- CdGaPSe (R3m): r2SCAN+SOC atomic volume 24.0 Å3/atom
- Au2In2Sb (P-3m1), -3% strain applied along the [11-20] axis: MS-B86bl N(E) within ~0.2 eV of EF 0.386 states/eV per atom
- Ba3CaO4 (Cmmm): DFT-r2SCAN atomic volume 19.4 Å3/atom
- CoNi2Fe3 (C2/m): DFT (LDA) (remark: doubtful: it includes the strain energy of another functional's geometry) E_form 0.02 eV per atom
- gallium niobate (Cmcm): MACE-MPA-0 (machine-learned potential) lowest q = 0 optical phonon frequency ν_opt (minus sign if imaginary) 116.5 cm⁻¹
- SrZnBiH (P3m1): DFT (LDA) atomic volume 20.9 Å3/atom
- MgTiGa2 (P4/mmm): MACE-MPA-0 (machine-learned potential) (remark: without LO-TO splitting) highest phonon wavenumber at q = 0 (without LO–TO splitting) 287 cm⁻¹
- lanthanum diselenide (Immm), +1.5% (010) biaxial strain: DFT-PBEsol atomic volume 28.8 Å3/atom
- YIrAl (P-62m): DFT-HSE06 bulk modulus B0 128 GPa
- ZrMo2N3 (P4/nmm): mBEEF E_form -0.67 eV per atom
- CdZn3Si2O8 (R-3m): LMBJ computed direct band gap 4.285 eV
- RuIn3 (P42/mnm), sheared by +1.2% between the [001] and [110] axes: LDA (VWN) computed direct band gap 0.568 eV
- silver tetrathiophosphate (Pmn21): HISS computed E_gap 2.83 eV [experimental value: band gap 2.43 eV (powder, diffuse reflectance)]
- YScV2O8 (I-4m2): DFT (LDA) electron effective mass 1.04 mₑ
- MgCd4Se5 (R3m), -1.2% (0001) biaxial strain: DFT-HSE06 atomic volume 28.1 Å3/atom
- Cs2Ac2SeS3 (Pm), +1.6% strain applied along the [100] axis: DFT-r2SCAN computed E_gap 2.88 eV